DFT results

GdU2O6 (space group Imm2); r2SCAN+U; largest atomic moment 6.87 μB; magnetisation 0.00 T; lead of parallel spins over the best other order -3 meV per magnetic atom
RaZnBi2 (space group I4/mmm, tetragonal); r2SCAN+rVV10; energy of formation -0.55 eV/atom
LaOs3B2 (space group P6/mmm, hexagonal); DFT (PBE); theoretical band gap 0.00 eV
Cs2Mn3S4 (space group Ibam); DFT (PBE); volume 25.9 Å³/atom; vs observed: volume = 26.86 Å³/atom (diffraction)
CaYCuS3 (space group Cmcm, orthorhombic); HSE06 hybrid DFT; energy of formation -1.79 eV/atom
Li2MgCl4 (space group Imma); r2SCAN meta-GGA; density 2.12 g/cm³; energy above competing phases -4 meV/atom; cohesive energy 3.55 eV/atom
Pr2Fe2O3S2 (space group I4/mmm, tetragonal); r2SCAN meta-GGA (remark: 4f moments left out); largest atomic moment 3.20 μB
Mn2OCl2 (space group Fddd); r2SCAN+U; largest atomic moment 4.09 μB; magnetisation 0.00 T; lead of parallel spins over the best other order -62.8 meV per magnetic atom